DFT results

Ti-Ru-Ga compound TiRu5Ga4 (P4/mmm, #123) by r2SCAN -> volume 13.7 Å³ per atom
yttrium zirconium indium oxide (Y2ZrInO) (P4/mmm, #123) by r2SCAN -> volume 20.7 Å³ per atom
Tm-Al compound TmAl2 (Fd-3m, #227) by r2SCAN -> volume 19.4 Å³ per atom
Ba-Pt-In compound BaPtIn4 (Cmcm, #63) by r2SCAN -> volume 25.9 Å³ per atom
sodium thallium lead chloride (Na3Tl3PbCl8) (R-3m, #166) by r2SCAN+rVV10 -> volume 28.4 Å³ per atom
Cd2GeS4 (I-42m, #121) by r2SCAN+rVV10 -> volume 24.8 Å³ per atom
barium indium germanide (BaIn3Ge) (I4mm, #107) by r2SCAN -> volume 28.7 Å³ per atom
vanadium nickel gold carbide (V4NiAuC2) (P-6m2, #187) by r2SCAN -> volume 11.6 Å³ per atom
sodium silver cerium chloride (NaAgCeCl6) (P-31c, #163) by r2SCAN+rVV10 -> volume 26.5 Å³ per atom
CaV2O6·4H2O (P-1) by r2SCAN -> volume 9.9 Å³ per atom [experiment: volume = 10.13 Å³/atom (298 K, diffraction)]
barium copper gallium silicide (BaCuGa2Si) (Imm2, #44) by r2SCAN -> volume 20.5 Å³ per atom
Sc3Pd2In4 (P-6) by r2SCAN -> volume 20.4 Å³ per atom